Simulation summary

Within DFT-r2SCAN, cubic lithium bismuthide is found to have a wavenumber of the lowest-lying optical phonon at the Brillouin zone centre (negative if imaginary) of 154.9 cm⁻¹.
Within PBE+D3(BJ), HfSSe (P3m1, #156) (+0.5% (0001) biaxial strain) is found to have a wavenumber of the lowest-lying optical phonon at the Brillouin zone centre (negative if imaginary) of 111.7 cm⁻¹.
Within SevenNet-0 (machine-learned potential), YVCoCu (Amm2, #38) is found to have an E$_{f}$ of 0.11 eV per atom.
Within DFT-PBE, LiTaO$_{3}$ (lithium tantalate) (C2/c, #15) (-1% (100) biaxial strain) is found to have a maximum first-shell bond length around lithium of 2.216 Å and an ε$_{zz}$ (z normal to the (100) plane) of 0.669 %.
Within optB88-vdW, Sr$_{2}$TiBiO$_{6}$ (P4/mmm, #123) is found to have a computed bandgap energy of 0.00 eV.
Hf$_{3}$AlN (Cmcm, #63) (+2.25% (001) biaxial strain) was studied in DFT-PBE, where its density of states N(E) averaged over approximately E$_{F}$ ± 0.2 eV equals 0.490 states/eV per atom, its E$_{strained}$ − E$_{unstrained}$ equals 13.86 meV per atom and its direction-averaged in-plane stress σ$_{ip}$ (positive for tension) equals 5.731 GPa.
Within vdW-DF, HfTiPtSe$_{6}$ (P3m1, #156) is found to have a density of states N(E) averaged over approximately E$_{F}$ ± 0.2 eV of 0.193 states/eV per atom.
Ag$_{6}$GeWS$_{8}$ (Pm, #6) was studied in HSE06@PBE, where its computed direct gap E$_{g}$,dir equals 2.105 eV.
Within SCAN, Mo5Ni (Cmmm) (at 7.5 GPa) is found to have a density of states N(E) averaged over approximately E$_{F}$ ± 0.2 eV of 0.866 states/eV per atom.
TaNbC$_{2}$ (P$\bar{6}$, #174) was studied in DFT-r2SCAN, where its density of states N(E) averaged over approximately E$_{F}$ ± 0.4 eV equals 0.459 states/eV per atom.
HfZrSe3Te (P3m1) (+0.5% biaxial strain in the (0001) plane) was studied in r²SCAN+rVV10, where its density of states N(E) averaged over approximately E$_{F}$ ± 0.2 eV equals 0.125 states/eV per atom.
Within PET-MAD-S 1.6 (machine-learned potential), PtSb$_{2}$ (platinum diantimonide) (Pa$\bar{3}$, #205) (lattice fixed to that of AuSb$_{2}$) (remark: without LO-TO splitting) is found to have a highest phonon wavenumber at q = 0 (without LO–TO splitting) of 180 cm⁻¹. As measured, unstrained PtSb2 (Pa-3) has a highest zone-centre phonon of 202 cm⁻¹ (single crystal, 295 K, far-infrared reflectivity).
Within SevenNet-0 (machine-learned potential), CSiO4 (P63) (remark: without LO-TO splitting) is found to have a highest phonon wavenumber at q = 0 (without LO–TO splitting) of 1272 cm⁻¹.
Within rev-vdW-DF2, W$_{2}$Sn$_{2}$Se$_{7}$Te (P3m1, #156) is found to have a mean atomic volume of 23.7 Å3/atom.
VReSe$_{4}$ (P$\bar{6}$m2, #187) (lattice fixed to that of WReSe$_{4}$) was studied in PBE+D3(BJ), where its density of states N(E) averaged over approximately E$_{F}$ ± 0.2 eV equals 0.763 states/eV per atom, its degree of spin polarisation around E$_{F}$ equals -4.19 % and its largest on-site spin moment equals 0.663 Bohr magnetons.
Within MACE-MPA-0 (machine-learned potential), IrCo$_{2}$ (C2/m, #12) is found to have a bulk modulus B of 245 GPa.
Ag$_{2}$Te (silver telluride) (F$\bar{4}$3m, #216) (under 1 GPa pressure) was studied in revPBE, where its computed bandgap energy equals 0.00 eV. Experiment gives Ag2Te (P21/c) at ambient pressure a band gap of 0.02 eV.
MgHg3Se2Te2 (P3m1) was studied in PET-OMat-S (machine-learned potential), where its mean atomic volume equals 33.1 Å3/atom.
TaSi$_{3}$C$_{4}$ (Cm, #8) ((100)-plane biaxial strain: +1.5%, cell clamped out of plane) was studied in AM05, where its density of states N(E) averaged over approximately E$_{F}$ ± 0.2 eV equals 0.209 states/eV per atom.
Within r²SCAN+rVV10, RuPdZnPb (P4mm) (-1.6% biaxial strain in the (001) plane) is found to have a mean atomic volume of 15.9 Å3/atom.
V9Re4As (P63/mmc) was studied in DFT-PBE, where its lattice constant a equals 7.622 Å and its lattice constant c equals 8.284 Å.
Within HSE06@PBE, La2BiAlO6 (C2/m) is found to have a computed bandgap energy of 3.65 eV.
TiW (P4/mmm) was studied in LDA (VWN), where its density of states N(E) averaged over approximately E$_{F}$ ± 0.2 eV equals 1.336 states/eV per atom, its Fermi velocity averaged over the Fermi surface equals 3.635 10⁵ m/s and its largest on-site spin moment equals 0.000 Bohr magnetons.
Within PBE+U, Ni$_{3}$SnO$_{6}$ (R3, #146) is found to have a lattice constant a of 5.138 Å and a lattice constant c of 13.82 Å.